Computed values

crystal & space group & case & functional & remark & volume [Å³ per atom] & experiment \\
\hline
GaP & #136 & - & r²SCAN & - & 21 & GaP (F-43m): volume 20.24 Å³/atom (diffraction) \\
NbV3Ni8 & #71 & - & HSE06 & - & 12 & - \\
TiNbCuAl3 & R3m & - & PBEsol & - & 15 & - \\
B2 FeAl & - & - & HSE06 & doubtful: this method may have relaxed the cell to another structure than the given one & 14 & volume 12.32 Å³/atom (diffraction) \\
TaTi2C2N & P3m1 & - & SCAN & - & 10 & - \\
HfPt3S8 & #164 & under biaxial strain of -1.5% in the (0001) plane & optB88-vdW & - & 20 & - \\
ScAgCuGa & F-43m & - & BEEF-vdW & - & 17 & - \\
cubic Pt3Al & - & - & LDA & - & 14 & - \\